[r²SCAN+D3(BJ)] Ca2SnO4 (space group Pnma): cell volume per atom = 15 Å³/atom [measured: Ca2SnO4 (Pbam): volume = 13.02 Å³/atom (diffraction)]
[PET-OMat-S (machine-learned potential)] Mg1 O3 V1 (space group #63), (100)-plane biaxial strain: +0.8%: cell volume per atom = 15 Å³/atom [measured: unstrained Mg1 O3 V1 (Cmmm): volume = 13.88 Å³/atom (diffraction)]
[DFT-HSE06] Al2 In1 Ir3 (space group #123): cell volume per atom = 14 Å³/atom
[DFT-r2SCAN] Mo1 Re1 Si1 (space group #189): cell volume per atom = 14 Å³/atom